Computed values

O_i near the a-HfO2/a-InGaZnO4 interface (0.5 Å into the amorphous HfO2 from interface 1, bonded to 1 Hf + 1 O + 1 Zn at charge 0, bonded to 1 Hf + 1 In + 1 Zn at charge -2) was studied in hybrid DFT (HSE06) (remark: one site in one model; one charge is only metastable; its depth differs with its charge; this method missed its lab check), where its Et − Ev (0/-1), a-InGaZnO4 equals 2.65 eV, its trap depth below the conduction band of amorphous InGaZnO4, 0/-1 transition equals -0.03 eV, its Et − Ev (0/-1), a-HfO2 equals 2.37 eV and its trap depth below the conduction band of amorphous HfO2, 0/-1 transition equals 3.18 eV.
The reaction Hf* + 4 F* + 2 Zn(C2H5)2(g) → Hf vacancy + HfF2(C2H5)2(g) + 2 ZnF(C2H5)(g) at a top Hf atom (originally bonded to 5 F and 1 O) on amorphous HfO2 with 6.7 F/nm² (surface area of 1.19 nm² per cell) was studied in RPBE//r²SCAN+rVV10 (remark: r2SCAN+rVV10 missed its lab check on which materials etch; one patch of a glass that a learned potential made; the surface is metastable, as it has a lower form), where its overall energy of reaction per atom etched equals 3.78 eV.
An O atom (bonded to 3 In; 2.89 Å from the defect) at interstitial H (charge -1; as a hydroxyl; nearest metals Zn at 2.0 Å, In at 2.4 Å, In at 2.7 Å, In at 2.7 Å and In at 3.0 Å) in amorphous In-Zn-O with In:Zn = 1:1 was studied in LAK on r²SCAN geometries (remark: such values missed their lab check; a learned potential made the glass; metals trap two of the electrons, and in HSE06 such forms are almost never as stable as charge +1), where its NQCC C_Q for ¹⁷O equals 4.85 MHz.
A Cl atom (bonded to Zn of the surface; accepting an H bond from O) of reacted SiCl4 (split into Cl3Si (on O) and Cl (on Zn)) on hydroxyl-terminated wurtzite ZnO(0001) with bridging OH at a surface density of 5.6 nm⁻² (areal coverage of 0.92 per square nanometer) was studied in PBEsol ΔSCF on r²SCAN+rVV10 geometries (remark: its lab check passed, but had no case like this; the slab has an unscreened polarization field; the slab's own field lowers the top's lines by roughly 0.2 eV against the substrate's; other products may be lower), where its Cl 2p3/2 core-level binding energy (CLBE, from the surface's pre-adsorption vacuum level, aligned to one measured peak) equals 201.32 eV.
An interstitial hydrogen atom (H_i) in Ti2N (#136) (ground-state configuration, H adjacent to 4 Ti) was studied in DFT (r2SCAN), where its H Bader charge equals -0.79 e and its Bader atomic volume of hydrogen equals 6.2 Å3.
a free neutral Lu atom (lowest spin-unrestricted state found) was studied in scalar-relativistic r²SCAN, where its net number of unpaired spins equals 1 and its highest occupied orbital energy equals -2.62 eV.
PdTe2 (#164) was studied in DFT (r2SCAN) (remark: without dispersion, so weakly bound layers or chains may lie too far apart), where its lattice parameter along the a axis equals 4.069 angstrom and its cell parameter along the c axis equals 5.241 angstrom. Experiment gives PdTe2 (P-3m1) a = 4.037, c = 5.132 Å (CdI2 type, 300 K, powder XRD refinement).
bond cleavage in gaseous GeBr2⁻ yielding GeBr⁻ and a neutral Br atom was studied in ωB97M-V//ωB97X-D3(BJ) (remark: not checked against measurements), where its dissociation energy D_0 equals 3.64 eV.